Q: What does r²SCAN give for W6Zn5Cs4O25 [R3]?
A: The density is 4.82 g/cm^3, the signed distance to the hull of all other phases (positive above) is 92 meV atom⁻¹ and the atomization energy per atom is 5.34 eV per atom.

Q: What does HSE give for RhCrO3 [R3c]?
A: The largest site-resolved magnetic moment is 2.44 μB, the saturation magnetization is 0.70 T and the ferromagnetic stabilization energy relative to the lowest competing magnetic order is 5 meV per magnetic atom.

Q: What does r²SCAN give for Ga5NiSc [P4/mmm]?
A: The density is 6.73 g/cm^3, the signed distance to the hull of all other phases (positive above) is -7 meV atom⁻¹, the atomization energy per atom is 3.73 eV per atom and the DOS at EF is 0.34 per eV per atom.

Task: estimate the r²SCAN result for Co6Sc12Ge [Im-3].
Answer: density 4.53 g/cm^3, signed distance to the hull of all other phases (positive above) 63 meV atom⁻¹, atomization energy per atom 4.49 eV per atom and DOS at EF 0.41 per eV per atom

Q: What does GGA-PBEsol give for Ag5W11V20Ti4 [P4/mmm]?
A: The ΔEf is -0.04 eV per atom.

Q: What does r²SCAN give for BeRu3 [R-3m]?
A: The K0 is 256 GPa.

Task: estimate the r²SCAN result for ZnRa2TeO6 [R-3m].
Answer: density 8.34 g/cm^3, signed distance to the hull of all other phases (positive above) -44 meV atom⁻¹ and atomization energy per atom 4.51 eV per atom

Q: What does r²SCAN give for LiTa2B6 [P6/mmm]?
A: The magnetization M is 0.00 μB per atom.

Task: estimate the r²SCAN result for MoNbTiN3 [R3c].
Answer: magnetization M 0.00 μB per atom

Q: What does r²SCAN give for Hf2MnHg2 [I4/mmm]?
A: The density is 14.11 g/cm^3, the signed distance to the hull of all other phases (positive above) is 104 meV atom⁻¹, the atomization energy per atom is 3.40 eV per atom and the DOS at EF is 0.50 per eV per atom.

Task: estimate the r²SCAN result for Ni15Sc6Si7 [R3m].
Answer: density 6.13 g/cm^3, signed distance to the hull of all other phases (positive above) 35 meV atom⁻¹, atomization energy per atom 5.26 eV per atom and DOS at EF 0.65 per eV per atom

Task: estimate the GGA-PBEsol result for Fe11YSi [P4/nmm].
Answer: density 7.60 g/cm^3, signed distance to the hull of all other phases (positive above) 42 meV atom⁻¹ and DOS at EF 0.91 per eV per atom

Q: What does r2SCAN+rVV10 give for the (0001) surface of Ac3CsSb2S2 [R-3m]?
A: The surface energy is 0.44 J/m^2.

Task: estimate the the study of a defect in DD-RSH-CAM (with r2SCAN's lattice and size correction) result for a nitrogen dopant on an oxygen site (N(O)) in TaMgLaPbO6 [R3].
Answer: DD-RSH-CAM donor ionization energy 3.92 eV, acceptor charge transition level (CTL) of the defect above EV in DD-RSH-CAM 1.62 eV and distance of the deepest charge transition level from the closer band edge, calculated with DD-RSH-CAM 1.62 eV

Q: What does HSE give for Hf2CdSrO6 [R-3]?
A: The calculated Eg is 5.07 eV.

Task: estimate the r2SCAN+rVV10 result for SnPb7Te8 [Fm-3m].
Answer: shear modulus 28 GPa and Young's modulus of elasticity 70 GPa

Task: estimate the r²SCAN result for Ni2Pd4Cu3In3 [I4/mmm].
Answer: calculated Eg 0.00 eV

Q: What does r2SCAN+rVV10 give for Bi4GeTe7 [P-3m1]?
A: The density is 7.44 g/cm^3, the signed distance to the hull of all other phases (positive above) is 11 meV atom⁻¹ and the atomization energy per atom is 2.87 eV per atom.
As measured, Bi4GeTe7 (P-3m1) has a density of 7.638 g/cm³ (trigonal, from X-ray cell).

Q: What does r²SCAN give for sodium lutetium fluoride [P3]?
A: The magnetization M is 0.00 μB per atom.

Q: What does HSE give for BeZnS2 [I-42d]?
A: The calculated Eg^dir is 4.14 eV, the density is 3.41 g/cm^3 and the signed distance to the hull of all other phases (positive above) is 18 meV atom⁻¹.

Q: What does r2SCAN+rVV10 give for GaAlN2 [Pna21]?
A: The K0 is 207 GPa.

Q: What does r2SCAN+D4 give for hafnium silicon telluride [P-3m1]?
A: The ΔEf is -0.65 eV per atom.

Q: What does r2SCAN+rVV10 give for Pb2MoO8S [I-4]?
A: The V/N is 14.0 Å³ per atom.

Q: What does HSE06 with spin-orbit coupling give for Be2GeSiAs4 [P2_1]?
A: The calculated Eg is 1.14 eV.

Q: What does HSE give for BaSr3HfTiO8 [Amm2]?
A: The calculated Eg is 4.12 eV.

Q: What does r²SCAN give for a neutral vacant oxygen site (Va(O)) in V2LiO4 [Fd-3m]?
A: The net magnetic moment of the vacancy supercell relative to the pristine supercell is 2.01 μB.

Task: estimate the r²SCAN result for MoReC [P63mc].
Answer: ΔEf 0.01 eV per atom

Q: What does rev-vdW-DF2 give for CaMo2SiO12P2 [C2/c] (remark: the magnetic order is undecided)?
A: The largest site-resolved magnetic moment is 0.98 μB, the saturation magnetization is 0.19 T, the magnitude of the spin polarisation P at the Fermi energy is 100 % and the ferromagnetic stabilization energy relative to the lowest competing magnetic order is 3 meV per magnetic atom.

Task: estimate the HSE result for zinc phosphorus triselenide [C2/m].
Answer: calculated Eg 2.11 eV

Q: What does r²SCAN give for barium pyroborate [P2_1/c]?
A: The density is 4.35 g/cm^3, the signed distance to the hull of all other phases (positive above) is 4 meV atom⁻¹ and the atomization energy per atom is 6.38 eV per atom.

Q: What does r²SCAN give for Ag2SbAsO6 [Imma]?
A: The K0 is 165 GPa.

Task: estimate the r2SCAN+D4 result for CuTe [R-3m].
Answer: ΔEf -0.01 eV per atom
Experiment gives CuTe (Pmmn) a formation enthalpy of -23.6 kJ/mol (powder, 298 K, emf).